r2SCAN run on SrSnSi (C2/m) finished: bulk modulus B_0 = 45 GPa
r²SCAN+rVV10 run on Co₂S₃Ta (P2₁/m) finished: shortest Co–S bond length = 2.28 Å, shortest Ta–S bond length = 2.37 Å
HSE06 run on Cr₂S₃ (R3̄m) finished: theoretical lowest direct bandgap = 2.38 eV [observed: Cr2S3 (R-3): band gap 0.98 eV (powder, UV-Vis absorption)]
r2SCAN run on B₄HoRu₄ (I4₁/acd) finished: mean atomic volume = 11 Å^3/atom
r2SCAN run on AgAuIn₄ (P4/mmm) finished: mean Bader charge on silver atoms = -0.62 e, mean Bader charge on gold atoms = -1.09 e, mean Bader charge on indium atoms = 0.43 e
r²SCAN+U run on CrO₈P₂Ti (P1) finished: shortest P–O bond length = 1.50 Å, shortest Ti–O bond length = 1.86 Å, shortest Cr–O bond length = 1.94 Å
r2SCAN run on PtRu₂Ta₃ (Cmmm) finished: tantalum 5d density of states at the Fermi energy per eV per tantalum atom = 0.93, ruthenium 4d density of states at the Fermi energy per eV per ruthenium atom = 0.60, platinum 5d density of states at the Fermi energy per eV per platinum atom = 0.30
r2SCAN run on In2Ga6Al (Cmmm) finished: mean atomic volume = 20 Å^3/atom